Q: What does PBE give for Re6IrPd (space group P-6m2)?
A: The electronic density of states near the Fermi level (within about 0.2 eV) is 0.500 states/eV per atom.

Q: What does PBE+D3(BJ) give for Bi2SSeTe (space group R3m)?
A: The heat of formation is -0.3 eV atom⁻¹.

Q: What does LDA give for ordered Sn0.5Si0.5O2 (space group C2) (P = 3 GPa)?
A: The cell parameter a is 4.843 Å, the length of lattice vector b is 9.017 Å, the lattice constant c is 8.183 Å, the density ρ is 3.923 g/cc and the mean distance to the closest neighbouring atom is 1.687 Å.

Q: What does MACE-MPA-0 (machine-learned potential) give for ordered Sc0.875Al0.125N (space group C2/m) (+1.5% axial strain in the [010] direction)?
A: The E(ε) − E(0) is 2.825 meV atom⁻¹ and the uniaxial stress (tension positive) is 5.358 GPa.

Q: What does PBEsol give for ordered CsSn0.5Ge0.5Br3 (space group P4/mmm)?
A: The heat of formation is -1.3 eV atom⁻¹.

Q: What does PBEsol give for HfSn3O8 (space group P-4m2)?
A: The calculated direct band gap is 1.423 eV.

Q: What does PBEsol give for SrY2CoO5 (space group Immm) (under biaxial strain of -1.2% in the (001) plane)?
A: The longest O bond length in the first coordination shell is 2.349 Å and the perpendicular strain ε⊥ along the (001) normal is 0.764 %.

Q: What does PBE+D3(BJ) give for V2SSe2 (space group P-3m1) (at 4 GPa)?
A: The relative volume variation is -23.41 %.

Q: What does EAM (force field) give for Au (space group Fm-3m)?
A: The bulk modulus B is 167 GPa.
In experiments on it, the bulk modulus is 166 GPa (fcc).

Q: What does RPBE give for Cu2Te (space group C2/c)?
A: The heat of formation is 0.1 eV atom⁻¹.
When Cu2Te (phase not stated) is measured, the formation enthalpy is -10 kcal/mol, or -0.145 eV/atom (298 K).

Task: estimate the r²SCAN result for AuNiSn2 (space group P3m1).
Answer: mean atomic volume 20 Å^3/atom

Q: What does r²SCAN give for GaAlSb2 (space group Cm)?
A: The calculated direct band gap is 0.685 eV.

Q: What does MACE-MPA-0 (machine-learned potential) give for Zr2Nb3CN4 (space group Immm) (under biaxial strain of -2% in the (001) plane)?
A: The E(ε) − E(0) is 12.58 meV atom⁻¹ and the average in-plane stress (tensile positive) is -8.846 GPa.

Q: What does PBE give for KPb2PBr2 (space group P-6m2) (at 2 GPa)?
A: The calculated bandgap energy is 0.2 eV.

Q: What does HSE06@PBE give for Rb4PdPtC4 (space group C2/m) (+3% shear strain between [010] and [100])?
A: The calculated bandgap energy is 2.2 eV.

Q: What does rigid-ion Morse (force field) give for anatase (TiO2) (+2% strain along [001], no Poisson relaxation)?
A: The E(ε) − E(0) is 2.836 meV atom⁻¹ and the uniaxial stress (tension positive) is 3.891 GPa.

Task: estimate the PBEsol result for Mg2Al5 (space group I4/mmm) (-1.2% axial strain in the [110] direction).
Answer: calculated bandgap energy 0.0 eV

Q: What does PBE give for TaCo2Cu (space group P3m1)?
A: The magnetic moment is 0.7 μB/atom.

Task: estimate the AM05 result for ordered Ta1.5Nb1.5Ga (space group Pmm2).
Answer: calculated bandgap energy 0.0 eV

Q: What does PW91 give for ZrSiS (space group P4/nmm) (under biaxial strain of +1.6% in the (110) plane) (remark: without LO-TO splitting)?
A: The highest optical phonon frequency at Γ is 353 cm-1.
When unstrained ZrSiS (tetragonal PbFCl-type, P4/nmm) is measured, the highest zone-centre phonon is 347 cm⁻¹ (single crystal, 300 K, Raman spectroscopy).

Task: estimate the GW (G₀W₀@PBEsol) result for rhombohedral BaTiO3 (space group R3m) (-3% axial strain in the [0001] direction).
Answer: calculated direct band gap 3.849 eV
Measurements on unstrained BaTiO3 (P4mm) find a smallest direct gap of 3.05 eV (298 K, optical absorption).

Task: estimate the HSE06 result for Ba3Ti2SnO9 (space group Cmm2).
Answer: calculated direct band gap 3.942 eV

Task: estimate the PBEsol result for Co3Pd4Ni3 (space group Cm) (-2.4% axial strain in the [100] direction).
Answer: cell parameter a 15.43 Å, length of lattice vector b 2.634 Å, lattice constant c 6.191 Å, density ρ 10.58 g/cc, mean distance to the closest neighbouring atom 2.479 Å and shortest bond length from Ni to its first coordination sphere 2.418 Å

Q: What does PBEsol give for Lu2CoRu5B4 (space group Cmmm) (+1% biaxial strain in the (010) plane)?
A: The electronic density of states near the Fermi level (within about 0.4 eV) is 0.659 states/eV per atom, the E(ε) − E(0) is 2.980 meV atom⁻¹ and the average in-plane stress (tensile positive) is 3.813 GPa.